Task: estimate the DFT-r2SCAN result for monoclinic Ta-Mo compound Ta₂Mo₉ [C2/m, monoclinic].
Answer: Mo–Mo nearest-neighbor distance 2.71 Å and minimum tantalum–molybdenum bond distance d_min 2.77 Å

Task: estimate the DFT-r2SCAN result for VFeIrZn [F-43m].
Answer: Im ε_inter at ħω = 3 eV 17 and Im ε_inter at ħω = 5 eV 9.8

Q: What does r²SCAN+rVV10 give for CsTiP2S8 [Cc]?
A: The DOS-weighted average of E − E_VBM over occupied S 3p states is -2.32 eV.

Task: estimate the DFT-r2SCAN result for rhombohedral Sc-Mg-Au-Al compound ScMgAu₄Al₂ [R-3m, rhombohedral].
Answer: Im ε_inter at ħω = 0.5 eV 93, Im ε_inter at ħω = 0.75 eV 50, Im ε_inter at ħω = 1 eV 34, Im ε_inter at ħω = 1.25 eV 34, Im ε_inter at ħω = 1.5 eV 26 and Im ε_inter at ħω = 2 eV 15

Measurements on Cd(IO3)2 (P212121) find a volume of 15.86 Å³/atom (diffraction).
Q: What does r²SCAN+rVV10 give for δ-cadmium iodate?
A: The average volume per atom is 15.5 Å³ per atom.

Q: What does DFT-r2SCAN give for tetragonal Sc-Pt-Cu compound Sc₂PtCu [P4/mmm, tetragonal]?
A: The plasma frequency is 5.79 eV, the root mean square (RMS) electron velocity on the Fermi surface is 5.85 ×10⁵ m/s, the interconnect figure of merit ρλ is 8.99 ×10⁻¹⁶ Ω m², the minimum plasma frequency is 5.57 eV, the maximum plasma frequency is 6.20 eV and the best-axis ρλ is 8.25 ×10⁻¹⁶ Ω m².

Q: What does DFT-r2SCAN give for tetragonal lanthanum mercury germanide La₂HgGe₂ [P4/mbm, tetragonal]?
A: The absorption cross section per unit volume of a small sphere in water from 400 to 700 nm is 15 μm²/μm³ and the absorption cross section per unit volume of a small sphere in water from 700 to 1350 nm is 4.4 μm²/μm³.

Q: What does DFT-r2SCAN give for hexagonal cerium iridium aluminum hydride CeIrAlH₂ [P6₃/mmc, hexagonal]?
A: The average volume per atom is 13.9 Å³ per atom.

Task: estimate the r²SCAN+rVV10 result for monoclinic ordered Sn₀.₅Ge₀.₅Te [Pm, monoclinic].
Answer: effective mass of electrons 0.20 m0

Q: What does DFT-r2SCAN give for trigonal potassium mercury zinc fluoride K₃Hg₂ZnF₉ [P-3m1, trigonal]?
A: The electron effective mass in the ab plane is 0.43 m0 and the electron effective mass along the c axis is 0.47 m0.

Q: What does r²SCAN+U give for orthorhombic tungsten oxide W₃O₈ [Pbam, orthorhombic]?
A: The ⟨q_Bader⟩(W) is 3.03 e and the ⟨q_Bader⟩(O) is -1.13 e.

Task: estimate the r²SCAN+rVV10 result for monoclinic C₃H₂KN₅O₅ [P2₁/c, monoclinic].
Answer: formation energy from the elements -0.37 eV per atom